[r²SCAN] trigonal ordered CsSe0.5S0.5 (space group P31m): formation energy = -1.1 eV atom⁻¹
[HSE06] trigonal Mg2In2Se2S3 (space group P-3m1): magnetization M = 0.0 μB/atom
[r2SCAN+U] ZnMn23F48 (space group P1): bulk modulus = 81 GPa
[r²SCAN] orthorhombic SnGe2O6 (space group Ibam): self-trapped hole (STH) level above Ev = 2.23 eV, self-trapping energy EST of a hole = 0.833 eV
[r2SCAN+rVV10] tetragonal LaHg2Bi (space group P4/mmm): mean energy for a set of vacant lattice sites = 1.03 eV
[r²SCAN] Sc4SbTe3 (space group P63/mmc): formation energy = -1.3 eV atom⁻¹
[HSE06] tetragonal ordered Mg0.25Hg0.25Zn0.5Se (space group I-42m): hole Fermi surface complexity factor (HSE06) = 0.9, minimum effective mass of holes over all directions at the HSE06 level = 0.68 mₑ, HSE06 hole effective mass along the heaviest direction = 0.89 mₑ, minimum same-k energy spacing between the topmost valence band and the next near the valence band maximum in HSE06 = 0.06 eV, assured hole Fermi surface complexity factor (HSE06) = 0.9, assured hole density-of-states effective mass (HSE06) = 0.68 mₑ
[r2SCAN+rVV10] monoclinic ZnWO4: bulk modulus = 169 GPa [experiment: bulk modulus 145 GPa (wolframite, powder, high-pressure x-ray diffraction)]